Calculated properties

Within HSEsol, the (100) orthorhombic Pt2Cu5Ge surface in Pbam, no. 55 (13.1 Å thick) is found to have a DOS within ~0.2 eV of EF of 0.256 states/eV per atom.
cubic MgCu3O4 in Pm-3m, no. 221 was studied in r2SCAN+D3(BJ) (remark: doubtful: it includes the strain energy of another functional's geometry), where its energy of mixing ΔE_mix (reference states: MgO and CuO, both in space group Fm-3m) equals -20.76 meV/atom.
triclinic CuWO4 in P-1 was studied in HSE06 hybrid DFT (remark: not the ground state), where its calculated occupied-unoccupied gap equals 2.929 eV and its largest local spin magnetic moment μ_spin equals 0.781 μ_B. As measured, it has an ordered moment of 0.67 μB (for Cu).
the (11-20) rhombohedral YNi2Ga surface in R-3m, no. 166 (12.3 Å thick) was studied in MACE-MPA-0 (machine-learned potential), where its E_surf equals 1.3 J m⁻².
Fe_Ni in rhombohedral LaNiO3 in R-3c, no. 167 (on 1 of 8 sublattice sites) was studied in r2SCAN+rVV10 (remark: doubtful: the cells may be in different spin or electronic states, so their differences needn't come from the stated change), where its DOS within ~0.4 eV of EF equals 0.118 states/eV per atom.
orthorhombic CuHg2AlTe4 in Pmn2_1, no. 31 was studied in r2SCAN meta-GGA, where its atomic volume equals 31 A^3/atom.
Within r2SCAN meta-GGA, a (100) film of SrMnRhGe2 (around 8 angstroms thick, outermost manganese swapped out for copper) (remark: doubtful) is found to have a vacuum work function of 3.9 eV.
rhombohedral Ti8Pb3SiN4 in R-3m, no. 166 was studied in DFT (PBEsol), where its formation energy from the elements equals -1.1 eV atom⁻¹.
The (100) surface of LaCu2GaGe in P4/nmm (4.2 Å film) was studied in HISS, where its calculated energy band gap equals 0.0 eV.
Within vdW-DF3-opt2, the (010) orthorhombic ordered Mg0.5Zn0.5Te surface in Pna2_1, no. 33 (8.9 Å thick) is found to have an ionization energy of 5.8 eV.
Bi substituting for Al in Al6Ge5 in R-3c (2.78% Bi) was studied in r2SCAN meta-GGA, where its unit-cell parameter a equals 11.53 Å, its lattice parameter c equals 11.72 Å, its ⟨dNN⟩ (dopant site, 5-fold coordination) equals 2.894 Å and its volume change per atom equals 1.382 %.
A neutral O interstitial in Hf2Se3Te in C2/m (24-atom cell, from the pure elements) was studied in DFT-LDA (remark: doubtful: it includes the strain energy of another functional's geometry), where its E_f equals -2.5 eV.
Au substituting for Ni in WRu2Ni in P4/mmm (1 in 8) was studied in r2SCAN meta-GGA, where its unit-cell parameter a equals 3.841 Å, its lattice parameter c equals 3.657 Å, its ⟨dNN⟩ (dopant site, 12-fold coordination) equals 2.728 Å and its volume change per atom equals 1.471 %.
the (100) tetragonal Ni3Sb surface in I4/mmm, no. 139 (3.7 Å thick) was studied in HSE06 hybrid DFT (remark: doubtful: it includes the strain energy of another functional's geometry), where its E_surf equals 1.8 J m⁻².
orthorhombic NbRhNi in Amm2, no. 38 was studied in MS0, where its DOS within ~0.2 eV of EF equals 0.574 states/eV per atom.
Within HSE06 hybrid DFT, the (001) orthorhombic AlSiP3 surface in Pnma, no. 62 (6.1 Å thick) is found to have a calculated direct gap Eg,dir of 2.106 eV.